DFT results

| Formula | Symmetry | Case | Theory | V/N [Å3/atom] | observed |
|---|---|---|---|---|---|
| CaNiGeH | P4/nmm | - | DFT-r2SCAN | 15.3 | volume = 15.52 Å³/atom (diffraction) |
| LiMgAs | F-43m, No. 216 | - | PET-OMAD-S (machine-learned potential) | 19.4 | - |
| Mg2CdZnO4 | I-42m | - | LC-ωPBE | 12.7 | - |
| HfRuCu4 | F-43m | - | SOGGA11 | 14.2 | - |
| Sr2CaO3 | P-3m1, No. 164 | under biaxial strain of +1% in the (0001) plane | PET-OMat-S (machine-learned potential) | 16.7 | - |
| V9Ti2Re | Cmmm, No. 65 | - | DFT-PBEsol | 13.6 | - |
| Pt3Ag2Cu | P-3m1 | - | PET-MAD-S 1.6 (machine-learned potential) | 15.3 | - |
| NbN | P-62m | - | DFT-HSE06 | 11.2 | NbN (Fm-3m): volume = 10.57 Å³/atom (diffraction) |